Calculated properties

compound	space group	system	method	calculated band gap [eV]	experiment
W3SnS6Se2	P3m1	-	rVV10	0.00	-
ordered Li0.5Na0.5Al0.5Ga0.5S2	I-4, #82	-	PBE0	5.10	-
MgTiN2	R-3m	-	HSE06	1.30	-
BeS4Zn3	P-43m, #215	-	HISS	4.59	-
Ba2O6SbSn	Fm-3m, #225	-	N12-SX	0.00	-
Ir2Si3Ti3	P-62m, #189	on the lattice of Ti3Ir2Ge3	HSE06	0.00	-
NaGeSb	P3m1	-	LDA	0.00	-
half-Heusler RuTeZr	-	+2.4% uniaxial strain along [111], other dimensions held	HSE06	1.66	-
iron diantimonide	I4/mcm, #140	on the lattice of FeBi2	HISS	0.00	unstrained FeSb2 (Pnnm): band gap 0.03 eV (single crystal, thermally activated resistivity)
B2Cr2In	Cmmm, #65	+1.5% uniaxial strain along [010]	v2-sregTM	0.00	-
In2NTi6	Fm-3m, #225	-	HSE06	0.00	-
ordered Mg0.5Zn0.5SnSe1.5Te0.5	Cm, #8	-	PBEsol	0.50	-
SrCoGa	P4/nmm	-	HSE06	0.00	-
PtAg	P-3m1	on the lattice of AuAg	PBEsol+SOC	0.00	-
ordered YSc0.5In0.5N2	P4/mmm, #123	-	HSE06	0.75	-
MgTa2C	P63/mmc	-	HSE06	0.00	-
LiSScSe	R3m, #160	-	vdW-DF-cx	1.48	-
Cd3Ni2	P-3m1, #164	on the lattice of Pd2Cd3	HSE06	0.00	-
BiCdLi2MgSb	Pmm2, #25	+3.6% shear strain between [001] and [100]	PBEsol	0.27	-
indium monotelluride	C2/m, #12	-	DD-r²SCANH	1.16	InTe (tetragonal TlSe-type, I4/mcm): band gap 0.4 eV (77 K, scanning tunnelling spectroscopy)
Cd2PbS3	P6_3mc, #186	-	HSE06	2.27	-
NbW2CN2	Amm2	-	r2SCAN	0.00	-
Ag3Al2GaLi3Sc3	Imm2, #44	-	SCAN0	0.72	-
La2AgIn3	P3m1	at 1.5 GPa	HSE06	0.00	-
Pt4Si3Ge	Pm	-3% uniaxial strain along [001]	HISS+SOC	0.00	-
Br2Cl4Cs2Hf	C2/m, #12	+3% biaxial strain in the (100) plane, other dimensions held	HSE06	4.98	-
ordered Ge0.5Si0.5C	R3m, #160	at 10 GPa	HSE12s	0.94	-
PtS3Se3Sn2	P3m1, #156	-	SCAN+rVV10	0.43	-
Ca2SSe2Sn	Imm2, #44	+2.25% biaxial strain in the (001) plane, other dimensions held	PBEsol	1.29	-
ordered In0.5Ga1.5O3	R-3, #148	on the lattice of InAl3O6	ωB97X	9.77	In0.5Ga1.5O3 (alloy, monoclinic beta-Ga2O3 type (dominant), C2/m): band gap 4.55 eV (film)
In3Ga4SbAs6	Cm	-	N12	0.00	-
ordered Ti0.5Hf0.5O2	I4_1/a, #88	on the lattice of TiGeO4	DD-r²SCANH	5.72	Ti0.5Hf0.5O2 (orthorhombic, Pbcn): optical gap 3.42 eV (film, annealed, indirect allowed transition, XPS Hf:Ti 0.38:0.62, optical absorption)